TaPd [P4/nmm], Ga substituting for Pd, 1 in 16
functional: MACE-MPA-0 (machine-learned potential)
ΔE_sub: 0.40 eV

tetragonal Pt₄InP [#123]
functional: TM
near-Fermi-level density of states (DOS, window half-width ≈ 0.4 eV): 0.328 states/eV per atom

tetragonal PbSe₂ [#140]
functional: r2SCAN meta-GGA
formation energy per atom: -0.41 eV per atom

monoclinic Ti₄GeSb₇ [#6], neutral Ti vacancy (V_Ti) (site 4 of 4), relative to the pure elements, supercell of 24 atoms
functional: DFT-LDA
remark: doubtful: it includes the strain energy of another functional's geometry
defect formation energy: 2.43 eV

monoclinic TiTa₂Nb₂ [#12], (100) surface plane, 13.4 Å thick
functional: HISS
remark: doubtful: it includes the strain energy of another functional's geometry
surface energy γ: 3.04 J/m²

trigonal In₄P₃As [#156], (112̄0) surface plane, 4.2 Å thick
functional: SOGGA
electron affinity: 3.53 eV

Ta3VCr7Al [P3m1], neutral Ta vacancy (next to 1 Al, 12 Cr and 3 Ta), 36-atom cell, from the pure elements
functional: GAM
remark: doubtful: it includes the strain energy of another functional's geometry
defect formation energy: 7.35 eV

trigonal IrNi₃Se₈ [#164], isolated sheet, 1L nanosheet
functional: MS-PBEl
remark: doubtful: it includes the strain energy of another functional's geometry
formation energy per atom: -0.22 eV per atom

hexagonal HfAuZn₄ [#191], neutral Au vacancy (V_Au), 36-atom supercell
functional: HSEsol
near-Fermi-level density of states (DOS, window half-width ≈ 0.4 eV): 0.306 states/eV per atom

trigonal Ni₃AuInBi [#156], neutral Ni vacancy (V_Ni) (next to 2 Au, 3 Bi, 3 In and 6 Ni), relative to the pure elements, supercell of 36 atoms
functional: DFT (PBEsol)
defect formation energy: -0.41 eV

trigonal Ta₂Mo₂CN [#164]
functional: r2SCAN meta-GGA
near-Fermi-level density of states (DOS, window half-width ≈ 0.2 eV): 0.525 states/eV per atom

Sr2BiNbO6 [R3], neutral O vacancy (4-fold site), 30-atom cell, from the pure elements
functional: DFT (PBEsol)
defect formation energy: 4.55 eV

orthorhombic Cu₂MnGeS₄ [#31]
functional: r2SCAN meta-GGA
largest on-site spin moment: 4.306 μ_B
experimental value: ordered moment 4.3 μB (for Mn, neutron diffraction)

tetragonal TiPd₂ [#139], Cu incorporated on the Ti sublattice (Cu_Ti), 1 of 9 replaced
functional: HLE17
near-Fermi-level density of states (DOS, window half-width ≈ 0.4 eV): 0.701 states/eV per atom

VSn3Se8 [P-3m1]
functional: r2SCAN+D3(BJ)
volumetric mass density: 5.851 g/cm³
mean nearest-neighbor separation: 2.617 Å
cell parameter a: 7.609 Å
c-axis length: 5.880 Å
average nearest-neighbor distance around Sn (CN = 6): 2.706 Å
average nearest-neighbor distance around V (CN = 6): 2.556 Å

orthorhombic Rb₂PdO₂ [#71], (010) surface plane, 12.3 Å thick
functional: r2SCAN+D3(BJ)-ATM
electron affinity: 1.35 eV

rhombohedral Ge₂SeTe [#160], isolated sheet, 1L nanosheet
functional: MGGAC
remark: doubtful
ionization potential: 4.53 eV

triclinic Sn₄Si₂Ge₅N [#1], pair arrangement: intermediate
functional: HSE06 hybrid DFT
remark: doubtful: it includes the strain energy of another functional's geometry
energy of the pair relative to the two isolated defects: -1.809 eV

tetragonal ZrPdAl₅ [#123], Ni incorporated on the Pd sublattice (Ni_Pd), 1 of 4 replaced
functional: r2SCAN meta-GGA
near-Fermi-level density of states (DOS, window half-width ≈ 0.4 eV): 0.354 states/eV per atom

rhombohedral KO₃Br [#160], (112̄0) surface plane, 5.9 Å thick
functional: DFT (PBEsol)
calculated min. direct gap: 4.422 eV

monoclinic NbSi₂C₃ [#8], B incorporated on the C sublattice (B_C) (next to 2 Nb and 2 Si), 1 of 15 replaced
functional: HSE06 hybrid DFT
ΔE_sub: 0.29 eV

rhombohedral RuRh₂Pd [#166], (112̄0) surface plane, 5.4 Å thick
functional: HSE06 hybrid DFT
near-Fermi-level density of states (DOS, window half-width ≈ 0.2 eV): 0.899 states/eV per atom

monoclinic Ga₆Al₂P₄SbAs₃ [#8]
functional: r2SCAN meta-GGA
formation energy per atom: -0.47 eV per atom

monoclinic CuNi₃Sn₂Sb [#8], (010) surface plane, 6.0 Å thick
functional: DFT (PBEsol)
mean nearest-neighbor separation: 2.481 Å
film thickness (nucleus to nucleus): 4.270 Å
shortest nearest-neighbor distance: 2.448 Å